Computed values

compound  space group  system  method  remark  vacuum work function [eV]  expt.
ordered Ta0.5Nb0.5N  #187  (11-20) facet, 8.8-Å-thick slab  PBEsol  -  4.33  -
TaGeSi  #153  (0001) facet, 8.9-Å-thick slab  PBEsol  -  4.35  -
VMoN2  #164  (10-10) facet, 9.6-Å-thick slab  PBE  -  4.33  -
SrGa2Al2  #12  (010) facet, 6.6-Å-thick slab  PBE  -  4.03  -
fcc Ca  -  (110) facet, 9.8-Å-thick slab  PBE  -  2.83  Ca (Fm-3m): work function 3 eV (thermionic emission)
Ti3HfCN3  #160  (11-20) facet, 4.6-Å-thick slab  PBE  -  3.40  -
ScGaS3  #156  nanosheet, 2 layers thick  TPSS  doubtful  3.61  -
VNbS4  Cmmm  (100) surface, 8.2 Å film  PBEsol  -  5.27  -
Cu2Al3  #139  (101) facet, 8.2-Å-thick slab  PBEsol  -  4.41  -
Nb3Mo4  #12  (001) facet, 14.2-Å-thick slab  PBE  -  3.63  -
hcp Co  -  (0001) facet, 11.9-Å-thick slab  PBEsol  -  5.13  work function 5.1 eV (hcp, (0001) face, 300 K, photoemission)
InPb4Te5  #139  (100) facet, 6.8-Å-thick slab  PBEsol  -  4.64  -
β-CoAl  -  (110) facet, 12.1-Å-thick slab  PBE  -  4.85  -
CuCrS2  #160  (11-20) facet, 3.5-Å-thick slab  r2SCAN  -  5.08  -
Fe2Co5  #12  (100) facet, 12.2-Å-thick slab  PBE  -  4.41  -
B1 YN  -  (110) facet, 5.2-Å-thick slab  LDA  -  3.19  -